Simulation summary

WC predicts that Ni2GaSb (Pmn21) has a near-Fermi-level density of states (DOS, window half-width ≈ 0.2 eV) of 0.317 states/eV per atom.
HSE06@PBE predicts that Sr2ZrSnO6 (P4/mmm) has a calculated minimum direct energy gap of 5.559 eV.
PET-OMAD-S (machine-learned potential) predicts that Mg3Zn3S5Te (P3m1) has a heat of formation of -1.0 eV atom⁻¹.
SevenNet-l3i5 (machine-learned potential) gives Lu3InGaN5 (R3m) a heat of formation of -1.1 eV atom⁻¹.
HSE06@PBE predicts that a two-dimensional crystal of SnBrI has a calculated band gap E_g of 2.9 eV.
PW91 gives Mn3Sn (P63/mmc) (no spin) (remark: doubtful: it includes the strain energy of another functional's geometry) an E − E_FM (FM-initialized reference) of 266.1 meV per Mn atom.
PBE+U gives BaSrV3O9 (Cc) a magnetic moment of 0.1 μB per atom.
MACE-MPA-0 (machine-learned potential) gives HfNb2CN2 (P-3m1) a B_0 of 268 GPa.
r²SCAN predicts that In3AlSb2As2 (C2) (-0.8% biaxial strain in the (100) plane) has a distance from In to its farthest first-shell neighbor of 2.822 Å and an out-of-plane strain ε_⊥ for the (100) orientation of 0.836 %.
PET-OMAD-S (machine-learned potential) predicts that Li3V3S5Se (Cm) (+1.5% (001) biaxial strain, out-of-plane dimension fixed) has an E(ε) − E(0) of 3.777 meV atom⁻¹ and an average in-plane normal stress (+ tensile, − compressive) of 2.682 GPa.
SevenNet-0 (machine-learned potential) gives HgMnS2 (R3m) (remark: not the ground state) a heat of formation of -0.3 eV atom⁻¹.
DFT-LDA gives BiInGa2O6 (P-3m1) a calculated minimum direct energy gap of 1.665 eV.
As measured, Si3N4 (amorphous) has an electron mass of 0.5 m_e (film, approximate value). GFN1-xTB (tight binding) predicts that willemite-II silicon nitride has an effective mass of electrons of 0.68 mₑ.
In the lab, NiWO4 (P2/c) shows an ordered moment of 2.25 μB (single crystal, for Ni, single-crystal neutron diffraction). PBEsol+U predicts that nickel tungstate (P2/c) has a largest single-site spin moment (m_max) of 1.790 μB.
HSEsol gives a two-dimensional crystal of TiPt2Se3S3 (remark: doubtful: the step to a band edge, which was taken from another method's bands, may not hold here) a calculated band gap E_g of 0.4 eV.
GGA-PBE gives HfTi2Nb3C5N (Cm) (under +2.25% shear between [001] and [010]) a calculated band gap E_g of 0.0 eV.